Simulation summary

[r2SCAN] w-boron monoarsenide, at 300 K: lattice thermal conductivity (a) = 1200 W/(m K), lattice thermal conductivity (b) = 1200 W/(m K), lattice thermal conductivity (c) = 890 W/(m K); vs measured: BAs (F-43m): thermal conductivity = 1200 W/(m K) (300 K); BAs (zincblende, F-43m): thermal conductivity = 1160 W/(m K) (single crystal, 298 K, natural boron, highest of many spots, time-domain thermoreflectance)
[r2SCAN+U] CuFeAlO4 (P21), at 300 K: lattice thermal conductivity (a) = 8.8 W/(m K), lattice thermal conductivity (b) = 7.3 W/(m K), lattice thermal conductivity (c) = 6.2 W/(m K)
[r2SCAN+rVV10] beta-cuprous tetrachloroaluminate, at 300 K: lattice thermal conductivity (a) = 0.49 W/(m K), lattice thermal conductivity (b) = 0.46 W/(m K), lattice thermal conductivity (c) = 0.63 W/(m K)
[r2SCAN] Y(CN2)F (P2_1/m), at 300 K: lattice thermal conductivity = 6.3 W/(m K), isotopically pure lattice thermal conductivity = 6.3 W/(m K), lattice thermal conductivity in 100 nm grains = 4.6 W/(m K), lattice thermal diffusivity = 2.6 mm²/s, isochoric heat capacity = 2.40 MJ/(m³ K), heat capacity weighted anharmonic linewidth percent of frequency = 1.9
[r2SCAN+rVV10] RbZrS2F (P21/m), at 300 K: lattice thermal conductivity (a) = 1.1 W/(m K), lattice thermal conductivity (b) = 3.1 W/(m K), lattice thermal conductivity (c) = 0.59 W/(m K)
[r2SCAN+U] BaCo2(PO4)2 (R-3), at 600 K: lattice thermal conductivity = 2.1 W/(m K), isotopically pure lattice thermal conductivity = 2.1 W/(m K), lattice thermal conductivity in 100 nm grains = 1.9 W/(m K), lattice thermal diffusivity = 0.69 mm²/s, isochoric heat capacity = 2.99 MJ/(m³ K), heat capacity weighted anharmonic linewidth percent of frequency = 4.5
[r2SCAN] Ca2MnAs2 (Ibam), at 300 K: lattice thermal conductivity (a) = 3.2 W/(m K), lattice thermal conductivity (b) = 2.5 W/(m K), lattice thermal conductivity (c) = 4.2 W/(m K)
[r2SCAN] AuGaO2 (P6_3/mmc), at 300 K: lattice thermal conductivity = 25 W/(m K), isotopically pure lattice thermal conductivity = 25 W/(m K), lattice thermal conductivity in 100 nm grains = 13 W/(m K), lattice thermal diffusivity = 9.0 mm²/s, isochoric heat capacity = 2.74 MJ/(m³ K), heat capacity weighted anharmonic linewidth percent of frequency = 1.4
[r2SCAN] Mn2SiS4 olivine, at 600 K: lattice thermal conductivity (a) = 0.97 W/(m K), lattice thermal conductivity (b) = 1.3 W/(m K), lattice thermal conductivity (c) = 1.7 W/(m K)
[r2SCAN] barium zinc oxysulfide (Cmcm), at 600 K: lattice thermal conductivity (a) = 1.7 W/(m K), lattice thermal conductivity (b) = 1.3 W/(m K), lattice thermal conductivity (c) = 2.0 W/(m K)
[r2SCAN+U] Tb2NiMnO6 (P21/c), at 300 K: lattice thermal conductivity = 7.3 W/(m K), isotopically pure lattice thermal conductivity = 7.3 W/(m K), lattice thermal conductivity in 100 nm grains = 4.4 W/(m K), lattice thermal diffusivity = 2.5 mm²/s, isochoric heat capacity = 2.95 MJ/(m³ K), heat capacity weighted anharmonic linewidth percent of frequency = 1.7
[r2SCAN] yttrium orthoniobate (P2/c), at 300 K: lattice thermal conductivity = 6.7 W/(m K), isotopically pure lattice thermal conductivity = 6.7 W/(m K), lattice thermal conductivity in 100 nm grains = 4.9 W/(m K), lattice thermal diffusivity = 2.6 mm²/s, isochoric heat capacity = 2.57 MJ/(m³ K), heat capacity weighted anharmonic linewidth percent of frequency = 2.0